Computed values

| Formula | Symmetry | Functional | Formation enthalpy [eV atom⁻¹] | experiment |
|---|---|---|---|---|
| C18H6Br2Cl6N | P-1 | r²SCAN+rVV10 | 0.04 | - |
| Pu2CuLiO2Se2 | No. 115 | r2SCAN | -2.21 | - |
| Pt4Ni4Mo | No. 139 | r2SCAN | -0.09 | - |
| UTlRb2Cl8 | No. 10 | r²SCAN+U | -1.83 | - |
| Np2LiCl11 | No. 72 | r²SCAN+rVV10 | -1.80 | - |
| CoCsSbCl6 | No. 149 | r²SCAN+U+rVV10 | -1.28 | - |
| CuCeBaS4 | No. 11 | r2SCAN | -1.68 | - |
| NpUTl2S6 | No. 14 | r²SCAN+rVV10 | -1.18 | - |
| Sn3ScAg2Te6 | No. 12 | r²SCAN+rVV10 | -0.44 | - |
| SrMnSe2O6 | No. 14 | r²SCAN+U | -1.80 | - |
| C8H19NO8 | No. 2 | r²SCAN+rVV10 | -0.64 | - |
| NiLa6Te5 | No. 12 | r²SCAN+rVV10 | -1.56 | - |
| Rh3Ru3Ta2 | No. 47 | r2SCAN | -0.43 | - |
| AlGa | No. 141 | r2SCAN | 0.10 | - |
| CuCsCl2F | No. 69 | r²SCAN+rVV10 | -1.74 | - |
| C13H11ClN2O7 | P-1 | r²SCAN+rVV10 | -0.12 | - |
| BiCoS2 | R-3m | r2SCAN | -0.40 | - |
| AcSb | No. 225 | r²SCAN+rVV10 | -1.50 | - |
| ZnRh4Mg3 | No. 166 | r2SCAN | -0.46 | - |
| LaFeO3 | P4mm | r²SCAN+U | -2.78 | LaFeO3 (Pnma): formation enthalpy -1374 kJ/mol (298 K) |
| AlRb3F7 | No. 127 | r2SCAN | -3.06 | - |
| GdZrSb | I4/mmm | r²SCAN+rVV10 | -0.95 | - |
| Pd15P2 | No. 148 | r2SCAN | -0.27 | - |
| AgRb2Cs3Cl6 | No. 12 | r²SCAN+rVV10 | -1.98 | - |